pyrite-type platinum diantimonide
functional: DFT-PBE
longitudinal speed of sound: 4.16 km/s
transverse speed of sound: 2.33 km/s
Debye temperature: 267 K
measured: Debye temperature = 330 K (pyrite, single crystal, 0 K, calorimetric, approximate)

alpha-chromic oxide
functional: r2SCAN+U, harmonic
remark: with Born charges and ε∞ in PBEsol+U
highest phonon at Γ with LO-TO splitting: 704 cm⁻¹

Ni3V2O8 [Cmce]
functional: PBE+U
isotropic shear modulus: 60.7 GPa
isotropic Young's modulus: 156 GPa
isotropic Poisson's ratio: 0.287
elastic constant C11: 193 GPa
elastic constant C12: 77.8 GPa
elastic constant C13: 80.1 GPa

CdI2-type tin(IV) selenide
functional: SCAN
lattice constant a: 3.836 Å
lattice constant c: 6.432 Å
measured: a = 3.811, c = 6.137 Å (powder X-ray diffraction)

Bi1 O12 Pb3 V3 [Cc], r²SCAN-relaxed geometry
functional: r2SCANh
calculated band gap: 3.6 eV

Cd1 Cu3 O12 Ti4 [Im-3]
functional: BLYP
formation energy: -2.1 eV per atom

Pb1 Te3 Tl4 [I4/mcm]
functional: revTPSS
lattice constant a: 8.851 Å
lattice constant c: 13.050 Å
measured: a = 8.84, c = 13.06 Å (tetragonal)

lithium azide [C2/m]
functional: B3LYP
calculated band gap: 5.4 eV